First-principles data

Crystal & Space group & System & measured & Functional & Remark & Result \\
\hline
MoCo$_2$Al & Fm$\bar{3}$m, No. 225 & ↑↓↑↓ spin order & - & WC & - & total magnetic moment per atom 0.0 Bohr magnetons per atom \\
TiPd4Ge3 & I4/mmm & - & - & optB88-vdW & doubtful: it includes the strain energy of another functional's geometry & ΔE$_f$ -0.4 eV per atom \\
LiNbFeSn & F$\bar{4}$3m, No. 216 & - & - & optB86b-vdW & - & hole effective mass m$_h$* harmonically averaged over directions 0.919 m₀; Voigt–Reuss–Hill shear modulus 75.81 GPa; polycrystalline Young's modulus (Hill) 194.6 GPa; single-crystal elastic constant C11 244.3 GPa; single-crystal elastic constant C12 102.6 GPa \\
NbSn$_2$ & P6$_4$22, No. 181 & - & - & r²SCAN & - & ΔE$_f$ -0.1 eV per atom \\
YIn3Ge4O14 & R-3m & - & - & MACE-MPA-0 (machine-learned potential) & - & Voigt–Reuss–Hill shear modulus 86.39 GPa; polycrystalline Young's modulus (Hill) 224.8 GPa; single-crystal elastic constant C11 319.6 GPa; single-crystal elastic constant C12 127.0 GPa; single-crystal elastic constant C13 141.3 GPa; single-crystal elastic constant C33 246.1 GPa \\
TiMo$_4$Al & C2/m, No. 12 & +0.75% uniaxial strain parallel to [001] & - & PET-OMat-S (machine-learned potential) & - & cell volume per atom 16 Å³/atom \\
Ga2Al4P5As & P3m1 & - & - & PBEsol & - & single-crystal elastic constant C13 42.98 GPa; single-crystal elastic constant C33 164.8 GPa; single-crystal elastic constant C44 41.00 GPa; median of the optical transition energies 4.453 eV; ν$_{VRH}$ 0.264; empirical-model Hv 7.060 GPa \\
MgRhCuZn & Pmmm & - & - & HSE06 & - & computed VBM–CBM gap 0.0 eV \\
Be$_3$ZnTe$_3$S & Imm2, No. 44 & Cm site ordering, fraction of unlike pairs = 42% & - & r²SCAN & - & electron effective mass m* 0.29 m₀ \\
Ti$_3$ZrBi$_2$P$_2$ & P$\bar{6}$m2, No. 187 & at 2.5 GPa & - & PBEsol & - & mean density of states in a window of roughly ±0.4 eV centred on E$_F$ 0.503 states/eV per atom \\
Ba$_4$Al$_6$O$_{12}$Te & I$\bar{4}$3m, No. 217 & lattice parameters set to Sr$_4$Al$_6$O$_{12}$Te values & - & PBEsol0 & - & computed VBM–CBM gap 4.5 eV \\
wolframite NiWO$_4$ & - & (010) in-plane biaxial strain of +2% & unstrained NiWO4 (P2/c): volume 10.65 Å³/atom (diffraction) & vdW-DF2 & - & cell volume per atom 12 Å³/atom \\
MgSc$_2$SiN$_4$ & I$\bar{4}$2m, No. 121 & lattice parameters set to MgGa$_2$SiN$_4$ values & - & TASK & - & electron effective mass m* 0.72 m₀ \\
Ag & Fm-3m & - & volume 17.06 Å³/atom (diffraction) & r²SCAN & - & cell volume per atom 17 Å³/atom \\
La$_2$Au$_6$Tl & P$\bar{3}$m1, No. 164 & - & - & PBEsol & without LO-TO splitting & highest Γ-point phonon frequency 146 cm⁻¹ \\
Mn3Se4 & Fd-3m & - & - & r²SCAN & not the ground state; doubtful: two programs disagree under PBEsol & mean density of states in a window of roughly ±0.4 eV centred on E$_F$ 0.393 states/eV per atom \\
KLaI4 & P4/mmm & - & - & PET-MAD-S 1.6 (machine-learned potential) & - & cell volume per atom 43 Å³/atom \\
Ge$_7$Si & P$\bar{4}$m2, No. 115 & ε = +2% along [100], all other strain components zero & - & GFN1-xTB (tight binding) & without LO-TO splitting & highest Γ-point phonon frequency 300 cm⁻¹ \\
Nb$_3$CoNi$_2$Si$_3$ & P3m1, No. 156 & (0001) in-plane biaxial strain of +1% & - & LDA & doubtful: the average over energy may be far from the value at the Fermi level itself, and can even change the other way & mean density of states in a window of roughly ±0.2 eV centred on E$_F$ 0.518 states/eV per atom \\
LaPd$_3$B & Pm$\bar{3}$m, No. 221 & lattice parameters set to YbPd$_3$B values & - & HISS & - & computed VBM–CBM gap 0.0 eV \\
In$_4$AlP$_2$As$_3$ & R3m, No. 160 & - & - & SCAN & - & electron effective mass m* 0.04 m₀ \\
CuV2O6 & P-1 & - & - & HISS & - & electron effective mass m* 2.35 m₀ \\
TiFe$_3$Al$_2$ & P4/mmm, No. 123 & (001) in-plane biaxial strain of -2.4% & - & PET-OMat-S (machine-learned potential) & - & ΔE vs. the undeformed cell 11.63 meV atom⁻¹; average in-plane stress (tensile positive) -6.601 GPa \\
SrSn3Ti4O12 & Amm2 & at 12 GPa & - & PBEsol & doubtful & electron effective mass m* 0.81 m₀ \\
TiCoSi & Pnma, No. 62 & -2% uniaxial strain parallel to [100] & - & PBEsol & - & reflectance at 589 nm 56.59 %; index of refraction at 589 nm 3.566; Im(ñ) at 589 nm 3.466; index of refraction at 193 nm 1.696; Im(ñ) at 193 nm 1.849 \\
half-Heusler MnPtSn & - & - & - & HSE06 & - & computed VBM–CBM gap 0.0 eV \\
TiZn$_2$Al$_5$ & C2/m, No. 12 & (010) in-plane biaxial strain of +1% & - & HSEsol & - & mean density of states in a window of roughly ±0.2 eV centred on E$_F$ 0.244 states/eV per atom; ΔE vs. the undeformed cell 1.756 meV atom⁻¹; average in-plane stress (tensile positive) 1.811 GPa \\
Rb3Cs3Cd6AsP5 & P31m & - & - & HSE06 & - & computed VBM–CBM gap 0.9 eV \\
BaNiF$_6$ & R$\bar{3}$m, No. 166 & - & - & r²SCAN & - & cell volume per atom 13 Å³/atom \\
SrMg$_2$Ag$_2$ & I4/mmm, No. 139 & - & - & PET-OMat-S (machine-learned potential) & without LO-TO splitting & highest Γ-point phonon frequency 227 cm⁻¹ \\
Ga$_2$Al$_3$P$_5$ & Cm, No. 8 & -0.75% uniaxial strain parallel to [100] & - & PBEsol & - & median of the optical transition energies 4.547 eV; ΔE vs. the undeformed cell 0.549 meV atom⁻¹; longitudinal stress in uniaxial tension (+) or compression (−) -1.095 GPa \\
Mg5Zn2Se3Te4 & R3m & - & - & HSE06 & - & unit-cell edge length a 4.348 Å; unit cell dimension c 74.72 Å; volumetric mass density 4.071 g/cm³; average nearest-neighbor distance ⟨d$_{NN}$⟩ 2.623 Å \\